Computed values

Calculations on K4Nb2OS10 (No. 29) with HSE06 yield a calculated direct band gap of 2.47 eV and a calculated Eg (with SOC) of 2.47 eV. With HSE06, we obtain for Zn2MnV3O8 (No. 12) a calculated direct band gap of 2.00 eV. Calculations on Ba2Zr3O8 (C2/m) with GW (G₀W₀@r2SCAN) yield a calculated direct band gap of 6.38 eV, a QP weight at the VBM of 0.77, a quasi-particle pole strength at the conduction band bottom of 0.81, a calculated Eg (with SOC) of 6.17 eV and a calculated minimum direct band gap with spin-orbit coupling of 6.38 eV. With HSE06, we obtain for K2Cu2ThS4 (No. 12) a calculated direct band gap of 1.95 eV, a calculated Eg (with SOC) of 1.95 eV and a calculated minimum direct band gap with spin-orbit coupling of 1.95 eV. In the lab, K2Cu2ThS4 (C2/m) shows a band gap of 2.17 eV (optical measurement) and an optical gap of 2.17 eV (at an unstated temperature, by optical spectroscopy).